When SnNiCa (#129) is calculated with DFT-HSE06, the calculated band gap is 0.00 eV. When InPtSi (#216) is calculated with DFT-r2SCAN, the calculated band gap is 0.00 eV. We ran DFT-r2SCAN on Sn₂AgAu₂ (#156) and found that its calculated band gap is 0.00 eV. When ZnKP (#194) is calculated with r²SCANh, the calculated band gap is 1.86 eV. We ran HSE12 on ZrLi₂K₂Se₄ (#12) and found that its calculated band gap is 1.98 eV. We ran DFT-PBEsol on Ir₃Ti₅ (#123) and found that its calculated band gap is 0.00 eV. When Al₂GaB₂N₅ (#44) (under an applied pressure of 4 GPa) is calculated with DFT (LDA), the calculated band gap is 2.73 eV. When Ga₂Fe₂YC (#123) ((001) plane strained biaxially by +3%, remaining dimensions unchanged) is calculated with DFT-r2SCAN, the calculated band gap is 0.00 eV. We ran HISS on FeC₂N₂S₂ (#12) ([100] axis strained uniaxially by -0.75%) (remark: not the ground state) and found that its calculated band gap is 3.63 eV. Experimentally, unstrained FeC2N2S2 (C2/m) has a band gap of 3.2 eV (powder, diffuse reflectance). We ran HSEsol+SOC on RhZr₃Si₃Ge₂ (#189) and found that its calculated band gap is 0.00 eV. We ran DFT-HSE06 on Heusler ScCu2In (Fm-3m) (-2% biaxial strain in the (001) plane) and found that its calculated band gap is 0.00 eV. When Ni₂Mo₃V₃ (#155) is calculated with DFT-HSE06 (remark: doubtful: the cell isn't fully relaxed), the calculated band gap is 0.00 eV. When Au₂ZrYGe₂ (#156) is calculated with DFT-HSE06, the calculated band gap is 0.00 eV. When Cr2InB2 (Cmmm) (+3% uniaxial strain along [010]) is calculated with r²SCAN+rVV10, the calculated band gap is 0.00 eV. We ran r²SCAN+rVV10 on Pd₇V (#139) ([110] axis strained uniaxially by +2%) and found that its calculated band gap is 0.00 eV. We ran DFT-HSE06 on In4P3Sb (Pmm2) and found that its calculated band gap is 0.59 eV. We ran DFT-HSE06 on ScTe (P63/mmc) (-0.8% biaxial strain in the (0001) plane) and found that its calculated band gap is 0.00 eV. When Si₅GeSn₄ (#119) (under an applied pressure of 4 GPa) is calculated with DFT-HSE06, the calculated band gap is 0.76 eV. We ran r²SCAN+D3(BJ) on PCl₃ (#173) (under an applied pressure of 1.5 GPa) and found that its calculated band gap is 4.04 eV. When Ir₂VMo (#123) is calculated with DFT-PBEsol, the calculated band gap is 0.00 eV. We ran DD-RSH-CAM on CaK₂Cl₄ (#12) and found that its calculated band gap is 8.76 eV. We ran DFT-PBEsol on rutile GeO2 (P42/mnm) (-0.75% biaxial strain in the (110) plane) and found that its calculated band gap is 1.75 eV. In the lab, unstrained GeO2 (rutile, P42/mnm) shows a band gap of 4.68 eV. When LuYO₂H₂ (#115) (cell parameters taken from LaYO₂H₂) is calculated with DFT-HSE06, the calculated band gap is 4.62 eV. We ran HISS on InCu₂Ni (#123) and found that its calculated band gap is 0.00 eV.